Simulation summary

| crystal | symmetry | system | method | remark | result | observed |
|---|---|---|---|---|---|---|
| low cristobalite (SiO₂) | - | -1.5% strain along [001], no Poisson relaxation | PBE | - | lowest optical phonon at the zone centre (negative if imaginary) 54.01 cm⁻¹; mean electronic relative permittivity 2.238 | unstrained SiO2 (P41212): electronic permittivity = 2.2 (along c) |
| ScAlN2 | P4/mmm | +2% uniaxial strain along [100], other dimensions held | PET-OMat-S (machine-learned potential) | - | lowest optical phonon at the zone centre (negative if imaginary) 89.94 cm⁻¹ | - |
| Nb₂CAl MAX phase | - | - | r2SCAN | - | lowest optical phonon at the zone centre (negative if imaginary) 85.04 cm⁻¹ | - |
| CdI₂ | - | 2D sheet, isotropic in-plane strain of +3% | PBEsol+D3 | - | lowest optical phonon at the zone centre (negative if imaginary) 56.77 cm⁻¹ | - |
| rhombohedral TiBaO₃ | - | (0001) in-plane biaxial strain of -1.5% | PBEsol | - | lowest optical phonon at the zone centre (negative if imaginary) 171.7 cm⁻¹; mean electronic relative permittivity 6.161; long-wavelength refractive index (mean over directions) 2.482; birefringence (extraordinary less ordinary index) -0.061 | unstrained TiBaO3 (phase not stated): refractive index = 2.4 (single crystal, at 589 nm, described as isotropic); unstrained TiBaO3 (tetragonal perovskite, P4mm): electronic permittivity = 5.3 (single crystal, ellipsometry); unstrained TiBaO3 (tetragonal, P4mm): size of the birefringence = 0.055 (single crystal, 298 K, negative, n_c - n_a = -0.055) |
| Ga₂NP | P3m1, no. 156 | uniaxial strain ε = +2.4% along [0001] | LDA | - | lowest optical phonon at the zone centre (negative if imaginary) 92.96 cm⁻¹ | - |
| LiBiO3 | R3c | on the lattice of LiNbO3 | MACE-MPA-0 (machine-learned potential) | - | lowest optical phonon at the zone centre (negative if imaginary) 136.3 cm⁻¹ | - |
| VNb₃O₈ | Cmmm, no. 65 | - | SevenNet-0 (machine-learned potential) | not the ground state | lowest optical phonon at the zone centre (negative if imaginary) 12.32 cm⁻¹ | - |
| TlAuSe₂ | I-4m2, no. 119 | - | LDA | doubtful: it relaxed to a cell whose proportions differ from the given one's by over 8% | lowest optical phonon at the zone centre (negative if imaginary) 43.19 cm⁻¹ | - |
| wurtzite ZnS | P6₃mc, no. 186 | - | PBEsol | - | lowest optical phonon at the zone centre (negative if imaginary) 66.87 cm⁻¹ | - |
| CuAl₂ | P-3m1, no. 164 | uniaxial strain ε = +1% along [1-100] | PET-MAD-S 1.6 (machine-learned potential) | - | lowest optical phonon at the zone centre (negative if imaginary) 155.7 cm⁻¹ | - |
| VTaS₅ | P2/m, no. 10 | - | PET-MAD-S 1.6 (machine-learned potential) | - | lowest optical phonon at the zone centre (negative if imaginary) -80.11 cm⁻¹ | - |
| AlIn₂PSb₂ | P3m1, no. 156 | in the In₂GaPSb₂ lattice | PET-OMAD-S (machine-learned potential) | - | lowest optical phonon at the zone centre (negative if imaginary) 36.86 cm⁻¹ | - |
| ZrGeSiO₆ | P2, no. 3 | - | MACE-MPA-0 (machine-learned potential) | - | lowest optical phonon at the zone centre (negative if imaginary) -85.33 cm⁻¹ | - |
| YTe | P-6m2, no. 187 | - | PBEsol | - | lowest optical phonon at the zone centre (negative if imaginary) 161.3 cm⁻¹ | - |
| Zr₂LaNaO₆ | Imm2, no. 44 | uniaxial strain ε = +2% along [010] | PBEsol | - | lowest optical phonon at the zone centre (negative if imaginary) -28.27 cm⁻¹; mean electronic relative permittivity 4.835; long-wavelength refractive index (mean over directions) 2.199 | - |
| NaSbHf2O6 | I-42m | - | PET-OMat-S (machine-learned potential) | - | lowest optical phonon at the zone centre (negative if imaginary) -178.7 cm⁻¹ | - |
| NbAs | I4₁md, no. 109 | - | PBEsol | - | lowest optical phonon at the zone centre (negative if imaginary) 150.2 cm⁻¹ | - |
| SnCdO₃ | R32, no. 155 | (0001) in-plane biaxial strain of -1.5% | r2SCAN | - | lowest optical phonon at the zone centre (negative if imaginary) 85.76 cm⁻¹ | - |
| SnWO5 | I4mm | - | PET-OMat-S+D3(BJ) (machine-learned potential) | - | lowest optical phonon at the zone centre (negative if imaginary) -154.8 cm⁻¹ | - |
| MoSSe | - | 2D sheet | PET-OMat-S (machine-learned potential) | - | lowest optical phonon at the zone centre (negative if imaginary) 199.9 cm⁻¹ | - |
| RuTiBa₂O₆ | Amm2, no. 38 | - | MACE-MPA-0 (machine-learned potential) | - | lowest optical phonon at the zone centre (negative if imaginary) 19.04 cm⁻¹ | - |
| ordered Na₁.₅Li₁.₅As | P3m1, no. 156 | - | PET-MAD-S 1.6 (machine-learned potential) | - | lowest optical phonon at the zone centre (negative if imaginary) 52.36 cm⁻¹ | - |
| ordered Zn₀.₅Hg₀.₅Te | R3m, no. 160 | (0001) in-plane biaxial strain of +2% | PBE | - | lowest optical phonon at the zone centre (negative if imaginary) 28.27 cm⁻¹ | - |